FeCo2Sn [No. 123] by LDA (remark: doubtful: it relaxed to a cell whose proportions differ from the given one's by over 8%) -> volume 12.3 Å³/atom
La3Ag2NiSn3 [No. 189] by r²SCAN -> volume 24.9 Å³/atom
sodium hexafluoroaluminate [No. 139], external pressure of 10 GPa by LDA -> volume 11.7 Å³/atom; vs expt.: Na3AlF6 (P21/c) at ambient pressure: volume 11.72 Å³/atom (diffraction)
antiperovskite Ba3SnO [Pm-3m] by rMS-RPBEl -> volume 33.4 Å³/atom; vs expt.: volume 32.34 Å³/atom (diffraction)
Be4Mg2SeTe5 [No. 8] by PET-OMAD-S (machine-learned potential) -> volume 24.5 Å³/atom
TiAl3-type TaPd3, external pressure of 20 GPa by PET-OMAD-S (machine-learned potential) -> volume 13.9 Å³/atom; vs expt.: TaPd3 (I4/mmm) at ambient pressure: volume 15.01 Å³/atom (diffraction)
barium titanate [No. 194] by r²SCAN -> volume 14.7 Å³/atom; vs expt.: BaTiO3 (R3m): volume 12.84 Å³/atom (diffraction)
ordered Sn0.75Ge0.25O2 [No. 47] by PET-OMat-S+D3(BJ) (machine-learned potential) -> volume 11.7 Å³/atom
HgScAlSe2Te2 [No. 5] by r²SCAN -> volume 31.5 Å³/atom
SrPb3 [No. 221] by mBEEF -> volume 31.2 Å³/atom; vs expt.: SrPb3 (P4/mmm): volume 30.84 Å³/atom (diffraction)
V6PdPt [No. 200] by PBEsol -> volume 13.4 Å³/atom
GaSnO3 [No. 162] by SevenNet-0 (machine-learned potential) -> volume 15.3 Å³/atom